{"compound": "ilmenite-type ZnSnO3", "space_group": "R-3", "system": "+1.5% biaxial strain in the (0001) plane", "method": "HSE06", "calculated Eg [eV]": 3.16, "experiment": "unstrained ZnSnO3 (R-3): optical gap = 3.7 eV (at an unstated temperature, by optical absorption)"}
{"compound": "Ba2ZnAl7", "space_group": "P-4m2, No. 115", "method": "SevenNet-0 (machine-learned potential)", "ΔHf [eV atom⁻¹]": -0.26}
{"compound": "CuIn2", "space_group": "P4/nmm", "method": "HSE06", "remark": "doubtful: it includes the strain energy of another functional's geometry", "ΔHf [eV atom⁻¹]": 0.03}
{"compound": "sodium cadmium orthophosphate", "space_group": "I-4, No. 82", "system": "under biaxial strain of +1.5% in the (100) plane", "method": "MACE-MPA-0 (machine-learned potential)", "ΔE vs. the undeformed cell [meV atom⁻¹]": 1.556, "mean in-plane normal stress in the tension-positive convention [GPa]": 1.025}
{"compound": "beryllium antimonide", "space_group": "P-3m1, No. 164", "method": "PBEsol", "V/N [Å3/atom]": 16.7}
{"compound": "SrIn2P2", "space_group": "R-3m, No. 166", "method": "TASK", "calculated Eg [eV]": 1.27}
{"compound": "LiVOsSn", "space_group": "F-43m", "method": "PBEsol", "Voigt–Reuss–Hill shear modulus [GPa]": 60.61, "isotropic Young's modulus in the Voigt–Reuss–Hill (VRH) scheme [GPa]": 163.2, "elastic constant C11 [GPa]": 237.9, "elastic constant C12 [GPa]": 146.3, "elastic constant C44 [GPa]": 73.10, "ν (Hill average)": 0.346}
{"compound": "Ba4N2HI", "space_group": "R-3m, No. 166", "method": "PBEsol", "ΔHf [eV atom⁻¹]": -0.89}
{"compound": "LiNbOsSn", "space_group": "F-43m, No. 216", "method": "LDA", "ΔHf [eV atom⁻¹]": -0.35}
{"compound": "Ba2MgIn3", "space_group": "Cm", "system": "+1.5% biaxial strain in the (001) plane, other dimensions held", "method": "r2SCAN", "mean nearest-neighbour distance [Å]": 3.235, "smallest first-neighbour distance of barium [Å]": 3.595}
{"compound": "Ga4PSb3", "space_group": "Cm, No. 8", "system": "under biaxial strain of -2.4% in the (001) plane, other dimensions fixed", "method": "r2SCAN", "calculated Eg [eV]": 0.00}
{"compound": "SrAg2Y", "space_group": "Fm-3m, No. 225", "system": "constrained to the SrMg2Y lattice", "method": "TPSS", "average DOS within approximately ±0.2 eV of the Fermi level [states/eV per atom]": 0.925, "average Fermi velocity [10⁵ m/s]": 4.699}
{"compound": "SrCu2Te2", "space_group": "I4/mmm", "system": "+2.4% uniaxial strain along [100]", "method": "rev-vdW-DF2", "ΔE vs. the undeformed cell [meV atom⁻¹]": 3.749, "tension-positive uniaxial stress [GPa]": 1.981}
{"compound": "BaSr3Ga4In4", "space_group": "Pm", "method": "PBEsol", "ΔHf [eV atom⁻¹]": -0.49}
{"compound": "Pb2HfSnO6", "space_group": "R3, No. 146", "method": "LAK", "remark": "doubtful: it includes the strain energy of another functional's geometry", "ΔHf [eV atom⁻¹]": -2.30}
{"compound": "SrTiIrGa", "space_group": "F-43m, No. 216", "method": "HSE03", "calculated minimum direct band gap [eV]": 1.394}
{"compound": "Rh4Sn3Pb5", "space_group": "P-43m, No. 215", "system": "uniaxial strain ε = +1.2% along [110]", "method": "HSE06", "V/N [Å3/atom]": 22.8}
{"compound": "Ta3TiMo2", "space_group": "P4/mmm, No. 123", "method": "HISS+SOC", "average DOS within approximately ±0.2 eV of the Fermi level [states/eV per atom]": 0.721}
{"compound": "Cd2SnSiAs4", "space_group": "I-42m, No. 121", "system": "uniaxial strain ε = +2.4% along [100]", "method": "LDA", "V/N [Å3/atom]": 25.4}
{"compound": "VPt2Al", "space_group": "Fm-3m, No. 225", "method": "PBEsol+DMFT", "maximum long-time d-shell magnetic moment in the paramagnetic phase [μB]": 2.011, "instantaneous d-shell moment (maximum over sites) [μB]": 2.553}
{"compound": "MgLaIr2Ge2", "space_group": "P-3m1", "method": "HSE06", "remark": "doubtful: it includes the strain energy of another functional's geometry", "ΔHf [eV atom⁻¹]": -0.79}
{"compound": "Al5N4As", "space_group": "I-4m2, No. 119", "method": "HSE12s", "calculated Eg [eV]": 0.00}
{"compound": "NiAs-type ScTe", "space_group": "P63/mmc", "method": "r2SCAN", "unit cell dimension a [Å]": 4.138, "lattice parameter c [Å]": 6.919, "density ρ [g/cm³]": 5.585, "mean nearest-neighbour distance [Å]": 2.950, "smallest first-neighbour distance of tellurium [Å]": 2.950, "longest Te bond length in the first coordination shell [Å]": 2.950, "experiment": "a = 4.12, c = 6.748 Å (NiAs type, 298 K), density = 5.65 g/cm³ (hexagonal, 298 K)"}
{"compound": "ZrWSe4", "space_group": "P2/m, No. 10", "system": "constrained to the ZrTiSe4 lattice", "method": "r²SCAN+rVV10", "lowest zone-center optical phonon frequency (negative if imaginary) [1/cm]": 42.08}
{"compound": "Ba2CdSeO6", "space_group": "Fm-3m, No. 225", "method": "HSE06", "density ρ [g/cm³]": 6.884, "mean nearest-neighbour distance [Å]": 2.069, "unit cell dimension a [Å]": 8.155, "mean bond length between the Cd site and its 6 nearest neighbours [Å]": 2.272}
{"compound": "BaSrCu4O6", "space_group": "C2/m, No. 12", "method": "PBEsol", "Debye temperature from elastic constants [K]": 387.5}
{"compound": "Rb4Ta3NbO12", "space_group": "Im-3m, No. 229", "method": "PBEsol", "ΔHf [eV atom⁻¹]": -2.62}
{"compound": "Ag2Zn3", "space_group": "R-3m, No. 166", "method": "HSE06", "average DOS within approximately ±0.2 eV of the Fermi level [states/eV per atom]": 0.192}
{"compound": "Sc3Al2GaN6", "space_group": "P3m1, No. 156", "method": "HSE06", "calculated minimum direct band gap [eV]": 3.965}
{"compound": "CuAlSnSe4", "space_group": "I-4", "system": "+1% biaxial strain in the (001) plane", "method": "HSE06", "calculated Eg [eV]": 1.81, "experiment": "unstrained CuAlSnSe4 (tetragonal): band gap = 1.9 eV"}
{"compound": "LuCuOS", "space_group": "P4/nmm, No. 129", "system": "5 GPa", "method": "PBEsol", "remark": "without LO-TO splitting", "highest phonon wavenumber at q = 0 (without LO–TO splitting) [1/cm]": 592}
{"compound": "wurtzite cadmium(II) oxide", "method": "PBEsol", "lowest zone-center optical phonon frequency (negative if imaginary) [1/cm]": 55.01, "direction-averaged lattice contribution to the thermal conductivity at 300 K [W/(m K)]": 13.51, "κ_lat ⊥ c at 300 K [W/(m K)]": 11.85, "κL,c(300 K) [W/(m K)]": 16.84, "average lattice thermal conductivity of the isotopically pure crystal at 300 K [W/(m K)]": 13.99}